{"compound": "tetragonal BaPbZr2O6", "space_group": "P4/mmm", "method": "LDA", "mean atomic volume [Å3/atom]": 14.1}
{"compound": "monoclinic In2AlGaO6", "space_group": "Cm", "method": "PBEsol", "mean atomic volume [Å3/atom]": 12.1}
{"compound": "tetragonal Rb5PF2", "space_group": "P4/mmm", "method": "PET-MAD-S 1.6 (machine-learned potential)", "remark": "doubtful: it relaxed to a cell whose proportions differ from the given one's by over 8%", "mean atomic volume [Å3/atom]": 35.1}
{"compound": "rhombohedral KNiP3O9", "space_group": "R3", "system": "-1.5% biaxial strain in the (11-20) plane", "measured": "unstrained KNiP3O9 (R3): volume = 14.58 Å³/atom (diffraction)", "method": "PBE", "mean atomic volume [Å3/atom]": 14.9}
{"compound": "triclinic H12CuSnN2O6", "space_group": "P-1", "system": "+1.5% biaxial strain in the (100) plane", "measured": "unstrained H12CuSnN2O6 (P-1): volume = 7.88 Å³/atom (diffraction)", "method": "PET-OMat-S+D3(BJ) (machine-learned potential)", "mean atomic volume [Å3/atom]": 7.8}
{"compound": "orthorhombic W2Mo", "space_group": "Fmmm", "method": "r2SCAN", "mean atomic volume [Å3/atom]": 15.9}
{"compound": "Cd2BeSSe2", "space_group": "I-4m2", "method": "r2SCAN", "mean atomic volume [Å3/atom]": 23.4}
{"compound": "rhombohedral InGaSbAs", "space_group": "R3m", "method": "PBEsol", "mean atomic volume [Å3/atom]": 28.6}
{"compound": "monoclinic TiNiGe2Si2", "space_group": "C2", "method": "r2SCAN", "mean atomic volume [Å3/atom]": 14.3}
{"compound": "trigonal TaSbCl", "space_group": "P3m1", "method": "PBE+D3(BJ)", "mean atomic volume [Å3/atom]": 21.4}
{"compound": "MgTiO3", "space_group": "P4mm", "system": "at 10 GPa", "measured": "MgTiO3 (R-3) at ambient pressure: volume = 10.26 Å³/atom (diffraction)", "method": "rigid-ion Morse (force field)", "remark": "doubtful: it relaxed to a cell whose proportions differ from the given one's by over 8%", "mean atomic volume [Å3/atom]": 10.8}
{"compound": "orthorhombic sodium chromate", "space_group": "Cmcm", "measured": "volume = 13.84 Å³/atom (diffraction)", "method": "r2SCAN", "mean atomic volume [Å3/atom]": 13.5}
{"compound": "fluorite-type tin dioxide", "measured": "SnO2 (P42/mnm): volume = 11.92 Å³/atom (diffraction)", "method": "PBEsol", "mean atomic volume [Å3/atom]": 10.9}
{"compound": "face-centered cubic aluminum", "measured": "volume = 16.41 Å³/atom (diffraction)", "method": "PBEsol", "remark": "doubtful", "mean atomic volume [Å3/atom]": 16.2}
{"compound": "NaAs", "space_group": "P212121", "system": "at 2 GPa", "method": "PBEsol", "mean atomic volume [Å3/atom]": 22.3}
{"compound": "orthorhombic Be2Zn3SeTe4", "space_group": "Imm2", "method": "PET-MAD-S 1.6 (machine-learned potential)", "mean atomic volume [Å3/atom]": 24.9}
{"compound": "tetragonal SrZn2Ge2", "space_group": "I4/mmm", "system": "-1% uniaxial strain along [100]", "method": "r2SCAN", "mean atomic volume [Å3/atom]": 20.2}
{"compound": "tetragonal ordered ZnS0.25Se0.75", "space_group": "P4/mmm", "method": "PBEsol", "mean atomic volume [Å3/atom]": 17.7}
{"compound": "rhombohedral ZnIn2SiO6", "space_group": "R-3", "method": "PET-MAD-S 1.6 (machine-learned potential)", "mean atomic volume [Å3/atom]": 10.4}
{"compound": "rock-salt hafnium nitride", "measured": "volume = 11.53 Å³/atom (diffraction)", "method": "optB88-vdW", "mean atomic volume [Å3/atom]": 11.6}
{"compound": "full-Heusler NbFe2Al", "method": "PBEsol", "mean atomic volume [Å3/atom]": 12.6}
{"compound": "cubic potassium telluride", "space_group": "Fm-3m", "measured": "volume = 45.15 Å³/atom (diffraction)", "method": "PBEsol", "mean atomic volume [Å3/atom]": 43.7}
{"compound": "MoCrSb4", "space_group": "P2", "method": "PET-OMat-S (machine-learned potential)", "mean atomic volume [Å3/atom]": 23.4}
{"compound": "orthorhombic AgCrVO4", "space_group": "Cmcm", "method": "PBE+U", "mean atomic volume [Å3/atom]": 13.1}